Calculated properties

Calculations on corundum-type Ta2Mg4O9 with HSE06+D3 (remark: the highest of several in any direction) yield a LO phonon at Γ of 836 cm⁻¹.

When Co2Hf (Fd-3m) is measured, the volume is 13.68 Å³/atom (diffraction). With r2SCAN, we obtain for C15 Co2Hf [Fd-3m] a volume of 13.6 Å³ per atom.

Measurements on Mn3Sn (P63/mmc) find a volume of 15.77 Å³/atom (diffraction). With vdW-DF3-opt2, we obtain for the Mn-Sn compound Mn3Sn [P6_3/mmc] a volume of 13.8 Å³ per atom.

With revTPSS, we obtain for calcium metavanadate [C2/m] (remark: it relaxed far from the starting structure) a theoretical band gap of 2.89 eV.

In experiments on CoPdO2 (R-3m), the bulk modulus is 224 GPa (3-layer polytype, powder, high-pressure XRD to 10 GPa). With B3LYP, we obtain for delafossite palladium cobalt oxide [R-3m] a bulk modulus of 210 GPa.

When RbPSe6 (Pca21) is measured, a = 11.776, b = 6.858, c = 11.46 Å (293 K, diffraction, on the paper's own axes). Calculations on RbPSe6 [Pca2_1] with HSEsol yield a lattice constant a of 11.798 Å, a lattice constant b of 6.855 Å and a lattice constant c of 11.381 Å.

In the lab, IrAs2 (P21/c) shows a = 6.055, b = 6.072, c = 6.159 Å (powder, on the paper's own axes). Calculations on iridarsenite (iridium diarsenide) with r2SCAN+rVV10 yield a lattice constant a of 6.071 Å, a lattice constant b of 6.082 Å, a lattice constant c of 6.172 Å and a cell angle β of 112.98 degrees.

With PBE0, we obtain for jadarite LiNaHSiB3O8 an isotropic shear modulus of 37.4 GPa, an isotropic Young's modulus of 91.8 GPa, an isotropic Poisson's ratio of 0.226, an elastic constant C11 of 124 GPa, an elastic constant C12 of 25.6 GPa and an elastic constant C13 of 9.6 GPa.

In experiments on PdSc (Pm-3m), a = 3.283 Å (diffraction). With vdW-DF3-opt2, we obtain for CsCl-type PdSc a lattice constant a of 3.281 Å.

Calculations on Co2TiSi [Fm-3m] with PBE yield a volume of 11.9 Å³ per atom.

In the lab, BaCO3 (Pnma) shows a = 6.428, b = 5.316, c = 8.892 Å (diffraction, on the paper's own axes). Calculations on witherite (BaCO3) [Pnma] with PBEsol yield a lattice constant a of 6.363 Å, a lattice constant b of 5.286 Å and a lattice constant c of 8.865 Å.

Calculations on trieuropium tetrasulfide [I-43d] with r2SCAN+rVV10 yield a cohesive energy of 5.03 eV per atom.

Experiment gives BaZrO3 (Pm-3m) a smallest direct gap of 4.86 eV (cubic perovskite, UV-visible transmittance). With RPBE, we obtain for cubic BaZrO3 [Pm-3m] a theoretical least direct gap of 3.42 eV.

As measured, BiSI (Pnma) has a volume of 29.62 Å³/atom (diffraction). Calculations on demicheleite-(I) (BiSI) [Pnma] with optB86b-vdW yield a volume of 30.6 Å³ per atom.

Experiment gives TlS (TlS II, α-NaFeO2 type, R-3m) an optical gap of 1.0 eV (298 K, metastable high-pressure phase, measured at ambient pressure; approximate, ±0.1 eV, optical absorption). With r2SCAN+D3, we obtain for tetragonal thallium monosulfide [I4/mcm] a theoretical least direct gap of 1.24 eV.

As measured, CaF2 (Fm-3m) has a static permittivity of 6.81 (cubic, single crystal, 300 K). Calculations on fluorite calcium difluoride with B3LYP yield a static dielectric constant of 7.7.